First-principles data

Within DFT-PBEsol, Y2MnZn4Ga3 (P-4m2) is found to have a volume per atom of 17.4 Å^3/atom.
Sr2YO3 (P-3m1) (P3m1 order with 17% unlike pairs) was studied in SevenNet-l3i5 (machine-learned potential), where its volume per atom equals 16.5 Å^3/atom.
Zr3TaSn2 (P-3m1) was studied in PET-OMat-S (machine-learned potential), where its volume per atom equals 21.4 Å^3/atom.
Within DFT-r2SCAN, Ga5Al2As4Bi3 (R3m) is found to have a volume per atom of 26.6 Å^3/atom.
TaNb2N3 (Immm) (pressurized to 6 GPa) was studied in SevenNet-l3i5 (machine-learned potential), where its volume per atom equals 10.8 Å^3/atom.
Sc3CuSiS7 (P63) was studied in DFT-PBEsol, where its volume per atom equals 17.5 Å^3/atom.
Ti2MoRh (Fm-3m) was studied in OFR2, where its volume per atom equals 14.8 Å^3/atom.
KLi2LaCl6 (R3) was studied in DFT-PBEsol, where its volume per atom equals 24.3 Å^3/atom.
wurtzite MgTe was studied in DFT-r2SCAN, where its volume per atom equals 33.7 Å^3/atom. Experiment gives it a volume of 32.42 Å³/atom (diffraction).
Within DFT-HSE06, Al2Te3 (I41md) is found to have a volume per atom of 35.8 Å^3/atom.
Within optPBE-vdW, TaTi4W5 (P4/mmm) is found to have a volume per atom of 16.3 Å^3/atom.
Within BEEF-vdW, Si9C7 (R3m) (pressurized to 2 GPa) is found to have a volume per atom of 11.3 Å^3/atom.
SrMgSn2Se4 (Imma) (Imma order with 62% unlike pairs) was studied in DFT-PBEsol, where its volume per atom equals 26.0 Å^3/atom.
Rb2CaMgSb2 (P-4m2) (-0.5% uniaxial strain along [001]) was studied in SCAN0, where its volume per atom equals 36.9 Å^3/atom.
ordered LaAs0.5Sb0.5 (P4/mmm) was studied in PET-OMAD-S (machine-learned potential), where its volume per atom equals 31.6 Å^3/atom.
Within DFT-r2SCAN, Ba2MgAgAl4 (C2/m) (-1.6% uniaxial strain along [010]) is found to have a volume per atom of 28.3 Å^3/atom.
NbW2MoS8 (P3m1) (-1.2% uniaxial strain along [1-100]) was studied in rVV10, where its volume per atom equals 18.8 Å^3/atom.
Within DFT-PBEsol, PbSn2ZnS4 (P4mm) is found to have a volume per atom of 22.7 Å^3/atom.
Li2CaMgCl6 (R3) was studied in DFT-PBEsol, where its volume per atom equals 21.1 Å^3/atom.
Within DFT-HSE06, Y3P2 (R-3m) is found to have a volume per atom of 26.2 Å^3/atom.
Within PBEsol+U, EuPd2Si2 (P4/nmm) is found to have a volume per atom of 17.7 Å^3/atom.
KTlGe2H6 (Pm) was studied in DFT-HSE06, where its volume per atom equals 17.9 Å^3/atom.
Within GAM, MnIr4CuAl2 (P4/mmm) is found to have a volume per atom of 13.7 Å^3/atom.
Within SG4, BaSi2 (P4332) (+2.4% biaxial strain in the (001) plane) is found to have a volume per atom of 25.0 Å^3/atom. In the lab, unstrained BaSi2 (P-3m1) shows a volume of 25.20 Å³/atom (diffraction).